1. Ga4P2AsSb [No. 160]: r2SCAN0 calculated band gap 1.01 eV
2. BaSrFeBiO6 [No. 216], under 2 GPa: optB86b-vdW (remark: not the ground state) calculated band gap 0.00 eV
3. PbGeSe2 [No. 99]: PBEsol0 calculated band gap 0.92 eV
4. alpha-lithium nitride, under biaxial strain of -1.5% in the (10-10) plane: PBE0 calculated band gap 2.83 eV [experiment: unstrained Li3N (P6/mmm): band gap 2.2 eV (300 K)]
5. ZrTi5N6 [C2/m], -1% biaxial strain in the (001) plane: PBE calculated band gap 0.00 eV
6. ScAlN2 [No. 123]: GW (G₀W₀@PBE) calculated band gap 1.62 eV
7. KAlRu2O6 [No. 44], under biaxial strain of -1% in the (001) plane: r2SCAN+rVV10 calculated band gap 0.00 eV
8. Ga2Al4As3Sb3 [Cm], +1.5% biaxial strain in the (100) plane: HSE06@PBE calculated band gap 0.97 eV
9. Ga2Al2AsSb3 [No. 160]: PBEsol calculated band gap 0.28 eV
10. gold(I) bromide [No. 225]: HSE03 calculated band gap 0.00 eV
11. LaLuO3 [P-3m1], at 6 GPa: PBE calculated band gap 3.29 eV [experiment: LaLuO3 (perovskite, Pnma) at ambient pressure: optical gap 5.6 eV]
12. germanium diselenide [No. 164]: vdW-DF-cx calculated band gap 0.00 eV [experiment: GeSe2 (amorphous): optical gap 2.2 eV (optical absorption)]
13. rock-salt silver chloride: LDA calculated band gap 0.61 eV [experiment: band gap 3.2 eV (rock-salt, 300 K, indirect)]
14. 2H-lead iodide, under biaxial strain of -1.5% in the (0001) plane: rev-vdW-DF2 calculated band gap 2.16 eV [experiment: unstrained PbI2 (P-3m1): band gap 2.55 eV (a direct gap, at about 4 K, from the exciton series)]
15. MgSiSb2 [No. 160]: PBE calculated band gap 0.00 eV
16. Rb2AgSb [No. 63], under biaxial strain of +1.6% in the (100) plane: GLLB-SC calculated band gap 2.71 eV